First-principles data

We ran PBEsol on ordered AlP$_{0.5}$As$_{0.5}$ [#160] and found that its conduction-band effective mass is 0.32 m_0.
We ran EAM (force field) on PtAgCu$_{4}$ [#6] (+1% (001) biaxial strain) and found that its total energy per atom referenced to zero strain is 1.575 meV atom⁻¹ and its avg. in-plane stress (+ = tension) is 1.897 GPa.
We ran PBEsol on TaNbCN [#25] and found that its density of states within about 0.2 eV of the Fermi energy is 0.507 states/eV per atom.
We ran PBE on Ni$_{3}$Ru$_{2}$Al$_{3}$ [#25] and found that its density of states within about 0.2 eV of the Fermi energy is 0.919 states/eV per atom.
We ran PBE on Y$_{5}$Fe$_{2}$Co$_{3}$Ga [#63] and found that its magnetic moment is 0.31 μ_B/atom.
We ran rigid-ion Morse (force field) on BaTiO3 [Amm2] (-1.5% uniaxial strain along [001]) (remark: doubtful) and found that its total energy per atom referenced to zero strain is 2.166 meV atom⁻¹ and its stress along the uniaxial loading direction (positive for tension) is -3.664 GPa.
We ran LDA on AlB2-type zirconium diboride [#191] and found that its density of states within about 0.2 eV of the Fermi energy is 0.104 states/eV per atom.
When Fe0.5Ni0.5 (alloy, Fm-3m) is measured, the saturation moment per atom is 1.69 μB (experimental value quoted from Swartzendruber et al.). When NiFe [R-3m] is calculated with WC, the magnetic moment is 1.58 μ_B/atom.
We ran rev-vdW-DF2 on ScHO2 [P63/mmc] and found that its energy relative to the R$\bar{3}$m phase is 2.08 meV atom⁻¹.
We ran r²SCAN on ZrTa$_{4}$C$_{5}$ [#166] (+2.4% uniaxial deformation along [0001]) and found that its atomic volume is 11.6 Å3/atom.
When MnZnTi₂O₆ [R3, rhombohedral] is calculated with MACE-MPA-0 (machine-learned potential), the lowest ω$_{opt}$(Γ) (< 0 if imaginary) is 125.5 cm^-1.
When ordered Cd$_{0.5}$Zn$_{0.5}$Al$_{2}$O$_{4}$ [#216] is calculated with PBEsol, the atomic volume is 10.0 Å3/atom.
When ordered WS$_{1.5}$Se$_{0.5}$ [#156] is calculated with PBE0@PBE, the computed band gap is 1.93 eV.
We ran RPBE on a sheet of SnO (+0.8% uniaxial strain in its plane, at right angles to a shortest lattice vector) and found that its electron affinity is 2.30 eV.
We ran SevenNet-0 (machine-learned potential) on YFe$_{3}$GaBi [#187] and found that its atomic volume is 17.8 Å3/atom.
When Mn3Ir [P63/mmc] (+3% uniaxial strain along [1-100]) is calculated with SevenNet-0 (machine-learned potential), the total energy per atom referenced to zero strain is 1.294 meV atom⁻¹ and the stress along the uniaxial loading direction (positive for tension) is 2.704 GPa.
When AlGaCO [#160] (external pressure of 10 GPa) is calculated with PBEsol, the lattice parameter a is 3.200 angstrom, the c-axis lattice parameter is 15.06 angstrom, the ρ is 4.652 g/cm³, the avg. NN distance r$_{NN}$ is 1.900 angstrom, the shortest C nearest-neighbour distance is 1.889 angstrom and the longest C–X distance (X = first-shell neighbor) is 1.890 angstrom.
When CdSnO2 [Pmm2] is calculated with PBE+D3(BJ), the ΔE$_{f}$ is -1.02 eV atom⁻¹.
When ordered Sc$_{0.6}$In$_{0.2}$Al$_{0.2}$N [#44] (-0.75% (001) biaxial strain) is calculated with PBE, the lattice parameter a is 3.143 angstrom, the lattice parameter b is 4.488 angstrom, the c-axis lattice parameter is 15.82 angstrom, the ρ is 5.159 g/cm³, the avg. NN distance r$_{NN}$ is 2.175 angstrom and the shortest In nearest-neighbour distance is 2.250 angstrom.
Experiment gives unstrained Ti2N (I41/amd) a volume of 12.58 Å³/atom (diffraction). We ran PET-MAD-S 1.6 (machine-learned potential) on delta′-dititanium nitride [#141] (+0.75% (001) biaxial strain) and found that its atomic volume is 12.7 Å3/atom.
We ran LDA on a sheet of ZrSnTe4 and found that its density of states within about 0.2 eV of the Fermi energy is 0.345 states/eV per atom.
When Mo2SSe2Te [P3m1] is calculated with PBE+D3(BJ), the ΔE$_{f}$ is -0.63 eV atom⁻¹.
When AlBNAs [Pmm2] (at 4 GPa) is calculated with WC, the density of states within about 0.2 eV of the Fermi energy is 0.196 states/eV per atom and the Fermi-surface average of v$_{F}$ is 8.418 10⁵ m/s.
We ran PBEsol on Cr3Fe3Ni2C2 [P-4m2] (+1.6% uniaxial strain along [110], other dimensions held) (remark: doubtful) and found that its magnetic moment is 0.56 μ_B/atom.
When Ni2B [I4/mcm] is calculated with LDA, the density of states within about 0.2 eV of the Fermi energy is 0.600 states/eV per atom.
When ordered LiTa$_{0.5}$Nb$_{0.5}$O$_{3}$ [#146] (+2% (0001) biaxial strain) is calculated with GLLB-SC, the computed smallest valence-to-conduction band gap at the same k-point is 6.006 eV.
We ran GW (G₀W₀@PBE) on GeTiO$_{4}$ [#173] and found that its computed band gap is 6.89 eV.
When an atomically thin sheet of ZrMoSe$_{2}$Te$_{2}$ is calculated with HSEsol, the computed band gap is 0.00 eV.
When CuPt-ordered GaP$_{0.5}$As$_{0.5}$ is calculated with PBEsol, the atomic volume is 21.7 Å3/atom.
When ordered In$_{0.25}$Al$_{0.75}$N [#156] (external pressure of 10 GPa) is calculated with PBEsol (remark: without LO-TO splitting), the maximum zone-center phonon frequency (no LO-TO splitting) is 854 cm^-1.
We ran PBE on ZrMoCr4 [P-3m1] and found that its lattice parameter a is 4.934 angstrom and its c-axis lattice parameter is 8.035 angstrom.
When BaFe$_{2}$TiO$_{6}$ [#146] is calculated with PET-OMat-S (machine-learned potential), the atomic volume is 12.3 Å3/atom.